* hafnium titanium nitride (HfTi3N2) (space group Imma, no. 74): r²SCAN volume 13 Å³/atom
* B19 AuTi (space group Pmma, no. 51), +1% biaxial strain parallel to (001): r²SCAN volume 17 Å³/atom; vs measured: unstrained AuTi (Pm-3m): volume = 17.23 Å³/atom (diffraction)
* NiCu (space group Pmma): HSE06 volume 11 Å³/atom
* alpha-Ti (space group P6_3/mmc, no. 194), +2% uniaxial strain parallel to [0001]: GGA-PBEsol volume 17 Å³/atom; vs measured: unstrained Ti (P63/mmc): volume = 17.66 Å³/atom (diffraction)
* TiSnPtSe6 (space group P3m1), +3.6% biaxial strain in the (0001) plane: optB88-vdW volume 24 Å³/atom
* Ti2Se (space group P63/mmc): HISS volume 17 Å³/atom; vs measured: Ti2Se (Pnnm): volume = 16.46 Å³/atom (diffraction)
* strontium palladium germanide (Sr2PdGe) (space group Amm2, no. 38): r2SCAN+SOC volume 29 Å³/atom
* W2GaAlSc2O12 (space group P-3, no. 147): GGA-PBEsol volume 11 Å³/atom